Crystal	Space group	Case	Method	Remark	Refr. index	Birefringence Δn	measured
wolframite-type WMnO4	-	geometry: r2SCAN+U	r2SCAN+U with independent particles and HSE06's gap, at long wavelengths	-	2.25	0.172	refractive index = 2.24 (at 589 nm, mean index, averaged over directions), size of the birefringence = 0.13 (hübnerite, single crystal, at 589 nm)
diopside (CaMgSi2O6)	C2/c	-	HSE06	of the electrons alone, at long wavelengths	1.66	0.0332	refractive index = 1.67 (diopside, at 589 nm, single value), size of the birefringence = 0.03 (diopside, single crystal, at 589 nm, natural mineral, gamma minus alpha)
zinc blende AlSb	-	-	r2SCAN	of the electrons alone, at long wavelengths	3.20	0.000	refractive index = 3.4 (approximate)
CdCl2-type NiI$_{2}$	-	-	revPBE+D3	D3 may have made this false; of the electrons alone, at long wavelengths	3.69	0.236	-
ceria (CeO2)	Fm-3m	-	r2SCAN0	of the electrons alone, at long wavelengths	2.31	0.000	refractive index = 2.4
wurtzite AlN	-	-	B3LYP	of the electrons alone, at long wavelengths	2.01	0.0392	refractive index = 2.15 (at 413.3 nm)
trigonal Ca$_{3}$Ga$_{3}$TaSi$_{2}$O$_{14}$	P321	-	PBE	of the electrons alone, at long wavelengths	1.87	0.0775	-
SmScO3	Pnma	-	B3LYP	of the electrons alone, at long wavelengths	2.05	0.0518	SmScO3 (Pnma): refractive index = 2.07 (film, ellipsometry at 400 nm)
orthorhombic BiMn$_{2}$O$_{5}$	Pbam	at the r2SCAN-D3 optimized geometry	HSE06	on the structure from r²SCAN+D3, of the electrons alone, at long wavelengths	2.52	0.260	-
γ-CuI	-	-	r2SCAN	of the electrons alone, at long wavelengths	2.39	0.000	refractive index = 2.346 (at 589.3 nm)
cubic BAs	-	-	HSEsol	of the electrons alone, at long wavelengths	2.98	0.000	refractive index = 3.04 (at 908 nm, Fabry-Perot interference)
alpha′-NaV$_{2}$O$_{5}$	-	DFT+U geometry obtained with the r2SCAN functional	r2SCAN+U with independent particles and G0W0's gap	at long wavelengths	2.40	0.884	-
cubic Sr(NO$_{3}$)$_{2}$	Pa$\bar{3}$	-	BLYP	of the electrons alone, at long wavelengths	1.56	0.000	refractive index = 1.586 (single crystal, at 589 nm)
cubic ZrTe$_{3}$O$_{8}$	Ia$\bar{3}$	-	RPBE	of the electrons alone, at long wavelengths	2.08	0.000	-
NbSbO4	Pna21	-	r2SCANh	of the electrons alone, at long wavelengths	2.30	0.0326	refractive index = 2.4588 (stibiocolumbite, at 589 nm, greatest principal value, natural mineral, may contain Ta)
Dy$_{3}$Ga$_{5}$O$_{12}$ garnet	-	-	B3LYP	of the electrons alone, at long wavelengths	1.92	0.000	-